Simulation summary

WSTe in R3m, +2% biaxial strain in the (0001) plane / HISS / calculated smallest direct gap: 1.803 eV
SrLa2Te2F4 in I4/mmm / BLYP / calculated smallest direct gap: 1.085 eV
ordered Ga0.25Al0.75N in P3m1, no. 156, ε_[0001] = +2.4%, uniaxial / DD-r²SCANH / calculated smallest direct gap: 5.177 eV; vs observed: Ga0.25Al0.75N (alloy, wurtzite, P63mc): band gap 5.25 eV (film, 300 K, deep-UV photoluminescence)
Ba2TlVO6 in I4/m, no. 87, lattice fixed to that of Ba2TlNbO6 / r²SCAN0+SOC (remark: doubtful) / calculated smallest direct gap: 3.283 eV
Rb4Li2BiSb in Amm2, no. 38, under uniaxial strain of +3% in the [001] direction, other dimensions fixed / HSE06 hybrid DFT / calculated smallest direct gap: 1.148 eV / energy relative to the unstrained cell: 2.419 meV/atom / uniaxial stress, positive in tension: 0.615 GPa
B1 zinc monoxide / TPSS / calculated smallest direct gap: 2.450 eV; vs observed: ZnO (wurtzite, P63mc): band gap 3.2 eV
ordered Mg0.75Hg0.25S in Cmmm, no. 65 / GGA-PBEsol / calculated smallest direct gap: 0.170 eV
γ-TaNO, -2.4% (001) biaxial strain, out-of-plane dimension fixed / HSE06 hybrid DFT / calculated smallest direct gap: 3.738 eV; vs observed: unstrained TaNO (C2/m): smallest direct gap 2.59 eV (powder, optical)
cesium hexabromotellurate(IV) in I4/mmm, no. 139 / HSE06 hybrid DFT / calculated smallest direct gap: 3.022 eV
Tl2LiIrCl6 in I4/m, no. 87 / optB88-vdW / calculated smallest direct gap: 1.562 eV
Cs2GeF6 in Fm-3m / optB88-vdW / calculated smallest direct gap: 6.337 eV
LiScCl4 in P2/m, no. 10 / HSE06+D3 / calculated smallest direct gap: 4.596 eV
KNa2SbO4 in I-42m, no. 121 / LAK / calculated smallest direct gap: 3.430 eV
Ag2ZnSiS4 in I-4 / ωB97X / calculated smallest direct gap: 7.663 eV; vs observed: Ag2ZnSiS4 (Pc): optical gap 3.28 eV
SrTiO3 in R-3 / TASK / calculated smallest direct gap: 4.621 eV; vs observed: SrTiO3 (cubic perovskite): smallest direct gap 3.75 eV (298 K, Gamma-Gamma)
Sc2TiSnO7 in Cm, no. 8 / HSE06 hybrid DFT / calculated smallest direct gap: 6.032 eV
Lu2BiSbO6 in R3, +1% biaxial strain in the (0001) plane / MS-B86bl (remark: doubtful) / calculated smallest direct gap: 3.672 eV
F in I4/m, at 1 GPa / DD-PBE0 / calculated smallest direct gap: 12.47 eV
Sr3SbBr3 in Pm-3m, no. 221, lattice fixed to that of Sr3AsBr3 / GLLB-SC / calculated smallest direct gap: 2.974 eV
Al6GaP3As4 in R3m, no. 160 / HSE06 hybrid DFT / calculated smallest direct gap: 2.471 eV
CaZn5S4Se2 in P3m1 / r²SCAN+rVV10 / calculated smallest direct gap: 1.890 eV
YSc3In2N6 in P3m1, no. 156, (10-10)-plane biaxial strain: +3% / HISS / calculated smallest direct gap: 2.450 eV / energy relative to the unstrained cell: 28.71 meV/atom / mean in-plane stress, positive in tension: 11.98 GPa
monoclinic diarsenic triselenide, (010)-plane biaxial strain: +2.25% / rVV10 / calculated smallest direct gap: 1.149 eV; vs observed: unstrained As2Se3 (phase not stated): smallest direct gap 2.0 eV (single crystal, 300 K, optical absorption)
PbSi4C5 in I-4m2, no. 119 / r²SCAN0 / calculated smallest direct gap: 2.591 eV
ScBiSb2Se2Te4 in Pm, +1% biaxial strain in the (010) plane / rVV10 / calculated smallest direct gap: 0.645 eV
RbKZnSn in P21/m, +1.2% biaxial strain in the (001) plane / HSE06 hybrid DFT / calculated smallest direct gap: 0.958 eV / energy relative to the unstrained cell: 0.469 meV/atom / mean in-plane stress, positive in tension: 0.165 GPa
chalcopyrite lithium indium ditelluride / B1WC / calculated smallest direct gap: 2.248 eV; vs observed: band gap 1.46 eV (chalcopyrite)
OsRuFe2P8 in C2/m, no. 12, ε_[001] = -1%, uniaxial / HSE06 hybrid DFT / calculated smallest direct gap: 1.429 eV / energy relative to the unstrained cell: 2.099 meV/atom / uniaxial stress, positive in tension: -5.028 GPa
potassium auride in Cmcm, no. 63 / WC (remark: doubtful: the gap is so narrow that the bands may be crossed or inverted) / calculated smallest direct gap: 0.127 eV
K2PtAs2 in Cmcm, on the lattice of K2PtP2 / B1WC / calculated smallest direct gap: 1.301 eV
Na2ZnO2 in I4/mmm, no. 139 / HSE06 hybrid DFT / calculated smallest direct gap: 3.309 eV
RbNaSc2S4 in P-6m2 / HLE17 / calculated smallest direct gap: 2.587 eV